DFT results

Li8SeS3 (Pm-3m)
functional: PBE+D3(BJ)
calculated largest energy gap near the Fermi level: 3.096 eV
calculated HOMO-LUMO energy gap ΔE_HL: 3.096 eV

Ba2ZnO3 (C2/c)
functional: PBE
calculated largest energy gap near the Fermi level: 2.955 eV
calculated HOMO-LUMO energy gap ΔE_HL: 2.955 eV

1T-hafnium disulphide, chlorine-on-sulfur substitution (Cl_S), 1 in every 18 substituted
functional: r²SCAN+D3(BJ)
calculated largest energy gap near the Fermi level: 1.483 eV
calculated HOMO-LUMO energy gap ΔE_HL: 0.000 eV
experimental value: undoped HfS2 (CdI2-type layered hexagonal, P-3m1): band gap = 2.01 eV (single crystal, 300 K, optical absorption)

m-hafnia
functional: AM05
calculated largest energy gap near the Fermi level: 3.882 eV
calculated HOMO-LUMO energy gap ΔE_HL: 3.882 eV
experimental value: band gap = 6.0 eV (monoclinic, approximate)

HfZr3O8 (Amm2), neutral missing oxygen atom (V_O) (site 4 of 6), calculated in a cell of 24 atoms
functional: HSE06@PBE
calculated largest energy gap near the Fermi level: 3.794 eV
calculated HOMO-LUMO energy gap ΔE_HL: 1.998 eV

Sc2AlN3 (I4/mmm)
functional: HSE06
calculated largest energy gap near the Fermi level: 1.342 eV
calculated HOMO-LUMO energy gap ΔE_HL: 1.342 eV

Sc4In3N7 (C2/m)
functional: optB88-vdW
calculated largest energy gap near the Fermi level: 0.552 eV
calculated HOMO-LUMO energy gap ΔE_HL: 0.552 eV

MgZn2O3 (P6_3mc), neutral zinc-on-magnesium antisite (Zn_Mg), calculated in a cell of 48 atoms
functional: BLYP
calculated largest energy gap near the Fermi level: 1.656 eV
calculated HOMO-LUMO energy gap ΔE_HL: 1.656 eV
experimental value: MgZn2O3 (alloy, P63mc): band gap = 3.99 eV (film, optical transmission)

SnSi4C5 (I-4)
functional: HSE06
calculated largest energy gap near the Fermi level: 2.495 eV
calculated HOMO-LUMO energy gap ΔE_HL: 2.495 eV

HfSiC2 (R3m)
functional: rSCAN
calculated largest energy gap near the Fermi level: 1.514 eV
calculated HOMO-LUMO energy gap ΔE_HL: 1.514 eV

BaZnPF (P4/nmm), neutral F vacancy, 32-atom cell
functional: PBE
calculated largest energy gap near the Fermi level: 0.333 eV
calculated HOMO-LUMO energy gap ΔE_HL: 0.000 eV

Na3As-type lithium phosphide, germanium-on-phosphorus substitution (Ge_P), +2% equibiaxial strain parallel to (0001), Ge doping level 5.56%
functional: HSE06+D3(BJ)
calculated largest energy gap near the Fermi level: 0.492 eV
calculated HOMO-LUMO energy gap ΔE_HL: 0.406 eV
largest atomic spin magnetic moment: 0.227 μ_B

KLaO2 (R-3m), neutral lanthanum self-interstitial (La_i), calculated in a cell of 28 atoms
functional: PBEsol
calculated largest energy gap near the Fermi level: 2.993 eV
calculated HOMO-LUMO energy gap ΔE_HL: 0.130 eV

Mg3Zn2O5 (C2/m), neutral magnesium-on-zinc antisite (Mg_Zn), calculated in a cell of 30 atoms
functional: HSE06@PBE
calculated largest energy gap near the Fermi level: 4.681 eV
calculated HOMO-LUMO energy gap ΔE_HL: 4.681 eV

15R-silicon carbide, boron-on-silicon substitution (B_Si) (site 4 of 5), 1 in every 20 substituted
functional: GFN1-xTB (tight binding)
calculated largest energy gap near the Fermi level: 2.258 eV
calculated HOMO-LUMO energy gap ΔE_HL: 0.000 eV
experimental value: undoped SiC (15R, R3m): band gap = 2.99 eV (indirect)

GaAlN2 (P3m1)
functional: HSEsol
calculated largest energy gap near the Fermi level: 3.872 eV
calculated HOMO-LUMO energy gap ΔE_HL: 3.872 eV

2H-SnS2 (P-3m1), neutral S interstitial, under +1% of biaxial strain in the (0001) plane, 27-atom cell
functional: rev-vdW-DF2
calculated largest energy gap near the Fermi level: 0.476 eV
calculated HOMO-LUMO energy gap ΔE_HL: 0.476 eV
experimental value: undoped SnS2 (P-3m1): band gap = 2.28 eV (single crystal, XPS and inverse photoemission)

In3GaTe4 (P3m1), neutral O interstitial, 32-atom cell
functional: HSE06@PBE
calculated largest energy gap near the Fermi level: 0.776 eV
calculated HOMO-LUMO energy gap ΔE_HL: 0.776 eV

HfZrS4 (P2/m), chlorine-on-sulfur substitution (Cl_S) (next to 1 Hf and 2 Zr), biaxially strained by +2% in (100) (hexagonal {0001}), doped at 1 in 16
functional: vdW-DF-cx
calculated largest energy gap near the Fermi level: 0.985 eV
calculated HOMO-LUMO energy gap ΔE_HL: 0.000 eV

Ba2ZrSnO6 (P4/mmm)
functional: SCAN
calculated largest energy gap near the Fermi level: 3.856 eV
calculated HOMO-LUMO energy gap ΔE_HL: 3.856 eV
experimental value: BaZr0.5Sn0.5O3 (alloy, Pm-3m): band gap = 4.2 eV (UV-vis diffuse reflectance at room temperature)

cuprite copper(I) oxide, neutral missing oxygen atom (V_O), calculated in a cell of 24 atoms
functional: PBE
calculated largest energy gap near the Fermi level: 0.907 eV
calculated HOMO-LUMO energy gap ΔE_HL: 0.907 eV
experimental value: undoped Cu2O (Pn-3m): band gap = 2.2 eV (0 K)

Na2Ga2Se3 (C2/m)
functional: HSE06@PBE
calculated largest energy gap near the Fermi level: 1.834 eV
calculated HOMO-LUMO energy gap ΔE_HL: 1.834 eV

BiSbSe3, neutral antimony-on-selenium antisite (Sb_Se) (next to 3 Sb) in a sheet, supercell of 35 atoms at an in-plane biaxial strain of +1.5%
functional: PBEsol
calculated largest energy gap near the Fermi level: 0.356 eV
calculated HOMO-LUMO energy gap ΔE_HL: 0.000 eV

Y3ScIn2N6 (Pmmm)
functional: PBEsol
calculated largest energy gap near the Fermi level: 0.396 eV
calculated HOMO-LUMO energy gap ΔE_HL: 0.396 eV